First-principles data

- ceria (CeO2) (Fm-3m), +1.6% uniaxial strain along [110]: DFT (PBEsol) (remark: without LO-TO splitting) highest-frequency Γ mode without LO–TO splitting 438 cm⁻¹ [expt.: unstrained CeO2 (fluorite, Fm-3m): highest zone-centre phonon 465 cm⁻¹]